{"compound": "GaAl3As3Bi", "space_group": "R3m", "system": "(11-20) surface, 8.3 Å film", "method": "DFT-HSE06", "ionization energy [eV]": 5.2}
{"compound": "(100) CuIn₂PS₂ surface", "space_group": "I4̄m2, No. 119", "system": "film 8.0 angstroms in thickness", "method": "DFT-PBEsol", "ionization energy [eV]": 4.9}
{"compound": "(112̄0) ordered Sc₀.₅Ga₀.₅N surface", "space_group": "P3m1, No. 156", "system": "film 5.1 angstroms in thickness", "method": "vdW-DF-C09", "ionization energy [eV]": 4.3}
{"compound": "Sc₂Ge₂S₅", "space_group": "P3̄m1, No. 164", "system": "two-dimensional structure, 1L nanosheet", "method": "rev-vdW-DF2", "ionization energy [eV]": 6.2}
{"compound": "2H-WTe2", "space_group": "P63/mmc", "system": "sheet, 3 layers", "method": "rev-vdW-DF2", "ionization energy [eV]": 4.8}
{"compound": "(112̄0) ordered PbS₀.₅Se₀.₅ surface", "space_group": "R3̄m, No. 166", "system": "film 4.2 angstroms in thickness", "method": "DFT-PBE", "ionization energy [eV]": 4.7}
{"compound": "orthorhombic GeS", "space_group": "Pnma, No. 62", "system": "two-dimensional structure, 1L nanosheet", "method": "rev-vdW-DF2", "ionization energy [eV]": 5.1, "experimental value": "GeS (orthorhombic (GeS-type, Pnma)): ionisation energy = 5.7 eV (photoemission)"}
{"compound": "gamma-GaSe", "space_group": "R3m, No. 160", "system": "two-dimensional structure, 1L nanosheet", "method": "DFT (LDA)", "ionization energy [eV]": 6.1, "experimental value": "GaSe (phase not stated): ionisation energy = 5.4 eV"}
{"compound": "SnBiSbTe4", "space_group": "R3m", "system": "sheet, 2 layers", "method": "DFT (LDA)", "remark": "doubtful", "ionization energy [eV]": 4.9}
{"compound": "(112̄0) Na₄TlCl₄Br surface", "space_group": "R3̄m, No. 166", "system": "film 8.1 angstroms in thickness", "method": "DFT-PBEsol", "ionization energy [eV]": 5.8}
{"compound": "InN", "space_group": "F-43m", "system": "(110) surface, 8.9 Å film", "method": "DFT-PBE", "ionization energy [eV]": 5.2}
{"compound": "CdCl2", "space_group": "R-3m", "system": "sheet, 3 layers", "method": "PBE+D3(BJ)", "ionization energy [eV]": 8.0}
{"compound": "(010) In₂AlPSb₂ surface", "space_group": "Cm, No. 8", "system": "film 8.8 angstroms in thickness", "method": "PBE+D3(BJ)", "ionization energy [eV]": 4.9}
{"compound": "(101̄0) wurtzite SiC surface", "system": "H-capped slab of thickness 13.4 Å", "method": "DFT-PBE", "ionization energy [eV]": 4.9}
{"compound": "(010) ordered Hf₀.₅Zr₀.₅O₂ surface", "space_group": "Pc, No. 7", "system": "film 10.1 angstroms in thickness", "method": "HSE06@PBE", "ionization energy [eV]": 8.2}
{"compound": "(0001) hexagonal Na₃Bi surface", "space_group": "P6₃/mmc, No. 194", "system": "film 14.4 angstroms in thickness", "method": "WC", "ionization energy [eV]": 2.8}